Calculated properties

- ordered Cd0.5Zn0.5Se (No. 160): vdW-DF-cx calculated smallest direct gap 0.803 eV; vs experimental value: Cd0.5Zn0.5Se (alloy, F-43m): band gap = 2.1 eV (experimental value quoted from Adachi's 2009 compilation)
- LiBiO2 (No. 99): DFT (LDA) calculated smallest direct gap 1.389 eV
- B6N5P (No. 8): HSE06@PBE calculated smallest direct gap 3.119 eV
- B20 FeSi, -3% uniaxial strain along [111]: GW (G0W0 from PBE) (remark: doubtful: the gap is so narrow that the bands may be crossed or inverted) calculated smallest direct gap 0.131 eV; vs experimental value: unstrained FeSi (cubic FeSi (B20), P213): smallest direct gap = 0.07 eV (single crystal, 7 K, spectroscopic ellipsometry)
- Tl2BiSbTe4 (No. 12): hybrid DFT (HSE06) calculated smallest direct gap 0.393 eV
- ZnSiN2 (No. 156), +0.75% biaxial strain in the (0001) plane: PBE0@PBE calculated smallest direct gap 2.705 eV
- cubic ZrO2 (Fm-3m): hybrid DFT (HSE06) calculated smallest direct gap 5.472 eV; vs experimental value: ZrO2 (monoclinic, P21/c): smallest direct gap = 5.3 eV (electron energy loss spectroscopy)
- ZnInAlO4 (No. 74), +2.25% shear strain between [100] and [001]: DFT-PBE calculated smallest direct gap 1.994 eV
- Cd2ZnS2Se (No. 119), +1% biaxial strain in the (001) plane: DFT (r2SCAN) calculated smallest direct gap 1.504 eV
- Ge4S3Se5 (C2): DFT-PBE calculated smallest direct gap 1.908 eV
- GeInSbTe4, sheet, on the lattice of GeBiSbTe4: DFT (LDA) calculated smallest direct gap 0.688 eV
- GeC2O6 (No. 21): hybrid DFT (HSE06) calculated smallest direct gap 6.084 eV